Task: estimate the DFT (PBEsol) result for Ta₆CN₂ in P312.
Answer: formation energy -0.93 eV/atom

Task: estimate the DFT (PBE) result for MoLi₆O₆ in R-3.
Answer: bulk modulus 90 GPa

Task: estimate the PET-MAD-S 1.6 (machine-learned potential) result for Cd4S2SeTe in P3m1.
Answer: formation energy -0.72 eV/atom

Q: What does DFT (PBEsol) give for Ni3Ag3Sn2 in Pmm2?
A: The formation energy is 0.01 eV/atom.

Q: What does DFT (PBE) give for TiSnO₂S in P4/mmm?
A: The formation energy is -1.67 eV/atom.

Q: What does DFT (PBEsol) give for CoCuMg₁₄O₁₆ in P4/mmm (-3% biaxial strain parallel to (001))?
A: The theoretical band gap is 0.00 eV.

Q: What does DFT (PBE) give for a sheet of Mo2ZrSe6 (remark: doubtful)?
A: The work function is 5.05 eV.

Task: estimate the HSE03 result for HgMgHF₃ in Cmcm.
Answer: theoretical band gap 4.22 eV

Q: What does optB88-vdW give for rocksalt strontium oxide in Fm-3m?
A: The volume is 17.3 Å³/atom.
In experiments on SrO (Fm-3m), the volume is 17.01 Å³/atom (diffraction).

Task: estimate the RPBE+D3 result for InGa2N2Sb in Imm2 (+2% biaxial strain in the (001) plane).
Answer: density of states within about 0.2 eV of the Fermi level 0.201 states/eV per atom

Q: What does DFT (PBEsol) give for C11b AlCr₂ in I4/mmm (remark: without LO-TO splitting)?
A: The highest zone-center phonon is 394 cm-1.

Task: estimate the WC result for ordered Ta₀.₂₅Nb₀.₇₅P in C2 (uniaxially strained by +2.25% along [100]).
Answer: volume 15.9 Å³/atom

Q: What does PBE+D3 give for Al₂NP in R3m (uniaxially strained by +0.5% along [11-20])?
A: The energy relative to the unstrained cell is 0.147 meV/atom and the uniaxial stress, positive in tension is 0.704 GPa.

Task: estimate the r2SCAN meta-GGA result for ordered Cd₀.₈Zn₀.₂Te in Imm2 (biaxially strained by -3% in the (001) plane, cell otherwise fixed).
Answer: theoretical smallest direct gap 1.382 eV
Measurements on Cd0.8Zn0.2Te (alloy, F-43m) find an optical gap of 1.57 eV (300 K, transmission cut-on energy, optical transmission).

Task: estimate the PBE+U result for ErCoO3 in Pnma.
Answer: formation energy -2.67 eV/atom

Q: What does DFT (PBE) give for HfCa₆O₈ in Fm-3m?
A: The hole mass (harmonic mean over directions) is 1.233 m_e.

Task: estimate the GFN1-xTB (tight binding) result for SnW₃S₄Se₄ in Pmm2 (remark: doubtful: it relaxed to a cell whose proportions differ from the given one's by over 8%).
Answer: lowest optical phonon at the zone centre (negative if imaginary) 18.88 cm⁻¹

Task: estimate the r2SCAN meta-GGA result for BaCaNb2O6 in P4/mmm.
Answer: bulk modulus 189 GPa

Task: estimate the PET-OMat-S (machine-learned potential) result for ordered Ge₂.₅Si₀.₅N₄ in Pm (-1.2% biaxial strain parallel to (001)).
Answer: volume 12.1 Å³/atom

Q: What does DFT (PBEsol) give for ZnMn2O4 in I41/amd (remark: not the ground state)?
A: The volume is 10.8 Å³/atom.
In the lab, it shows a volume of 10.80 Å³/atom (diffraction).

Q: What does PET-OMAD-S (machine-learned potential) give for GeSi9C2 in Pm?
A: The formation energy is 0.14 eV/atom.

Task: estimate the DFT-LDA result for CoGeH₃ in Cmcm (pressure: 4 GPa).
Answer: volume 7.5 Å³/atom

Q: What does DFT (PBEsol) give for a freestanding sheet of SnAsSe₃ (uniaxial strain of +4.8% in the sheet plane, transverse to the shortest primitive vector, no Poisson relaxation)?
A: The mean distance to the nearest neighbour is 2.480 Å, the height between the outermost atoms is 3.555 Å, the shortest distance from Se to its first shell of neighbours is 2.375 Å and the longest distance from Se to its first shell of neighbours is 2.400 Å.

Q: What does WC give for NiCo₂Ru in P4/mmm (remark: not the ground state)?
A: The magnetic moment is 0.77 μB/atom.